1. WTe$_{3}$O$_{12}$ (Pmm2): rVV10 formation energy per atom -1.0 eV atom⁻¹
2. Sn$_{5}$O$_{6}$ (P2$_{1}$/c): r2SCAN+rVV10 calculated direct gap E$_{g}$,dir 1.894 eV
3. PbCuS$_{2}$ (P4/mmm): MACE-MPA-0 (machine-learned potential) C$_{44}$ 22.68 GPa, Poisson's ratio (Hill) 0.310, polycrystalline longitudinal elastic wave velocity v$_{l}$ 3.893 km/s, polycrystalline shear wave velocity 2.043 km/s, θ$_{D}$ from the mean sound velocity 247.0 K
4. 10H-zinc sulfide, at 3 GPa: PBEsol+D3(BJ) CBM effective mass 0.17 m₀; vs experiment: ZnS (phase not stated) at ambient pressure: electron mass 0.28 m_e (300 K)
5. In$_{2}$GaTe$_{2}$Se (Immm), +1.5% uniaxial strain along [010]: PBEsol cell volume per atom 26 Å3/atom
6. TaSiC2 (P3m1): PBE formation energy per atom 0.1 eV atom⁻¹
7. lead metastannate (Pm$\bar{3}$m), on the lattice of PbTiO3: HSE06 calculated direct gap E$_{g}$,dir 4.092 eV; vs experiment: unstrained PbSnO3 (Fd-3m): band gap 2.8 eV (powder, UV-vis diffuse reflectance)
8. LuGaO$_{3}$ (P6$_{3}$/mmc), -3.6% uniaxial strain along [1-100]: PBEsol cell volume per atom 12 Å3/atom
9. ordered Sn$_{0.75}$Ge$_{0.25}$O$_{2}$ (R$\bar{3}$): PBE softest optical mode frequency at q = 0 (negative if unstable) 85.82 1/cm
10. Mn$_{3}$Ag$_{2}$Cu$_{5}$ (P4/mmm): PBEsol (remark: doubtful) ρ$_{calc}$ 8.780 g/cm3
11. α-silicon nitride (P31c), +1.2% uniaxial strain along [0001]: PBE hole conductivity effective mass (directional harmonic mean) 1.473 m₀, elastic strain energy 1.761 meV per atom, uniaxial normal stress (compression negative) 4.524 GPa
12. Ni2Ti2N3F3 (R3), +2% biaxial strain in the (0001) plane, other dimensions held: PBE average nearest-neighbour interatomic distance 1.989 Å, minimum first-shell distance around Ti 1.942 Å, distance from titanium to the furthest atom in its first coordination sphere 2.099 Å